Calculated properties

| Compound | Symmetry | Case | Functional | Remark | Result | measured |
|---|---|---|---|---|---|---|
| AgCa2GaSe4 | I-42m | - | GGA-PBEsol | - | electron effective mass 0.20 m_0 | - |
| inverse Heusler Fe2CoSi | F-43m | - | SCAN+rVV10 | - | calculated E_g 0.00 eV | - |
| SnSi3C6 | Cm | pressurized to 10 GPa | r²SCAN | - | average volume per atom 9.9 Å3/atom | - |
| Li3SbSe4 | I-42m | - | PET-OMat-S+D3(BJ) (machine-learned potential) | - | average volume per atom 24.1 Å3/atom | - |
| Si3GeS4Se4 | P1 | - | SCAN | doubtful: it includes the strain energy of another functional's geometry | alloy formation enthalpy from the P21/c parent compounds SiSSe and GeSSe 0.246 meV atom⁻¹ | - |
| NaLi2N9 | C2/m | - | vdW-DF2 | - | E_form -0.16 eV per atom | - |
| TaNi6Ga | P4/mmm | - | rev-vdW-DF2 | - | E_form -0.38 eV per atom | - |
| BaPt4Ga | F-43m | - | DFT-LDA | - | calculated E_g 0.00 eV | - |
| SrAu2Sn2 | I4/mmm | - | HSE | - | calculated E_g 0.00 eV | - |
| Ta | Im-3m | +1% uniaxial strain along [001] | BEEF-vdW | - | average volume per atom 18.4 Å3/atom | unstrained Ta (Im-3m): volume = 18.01 Å³/atom (diffraction) |
| Zr2RuAl3 | R-3m | - | LAK | - | density of states N(E) averaged over approximately E_F ± 0.2 eV 0.766 states/eV per atom | - |
| TaNbCo4Al6 | I4/mmm | - | GGA-PBEsol | - | average volume per atom 12.9 Å3/atom | - |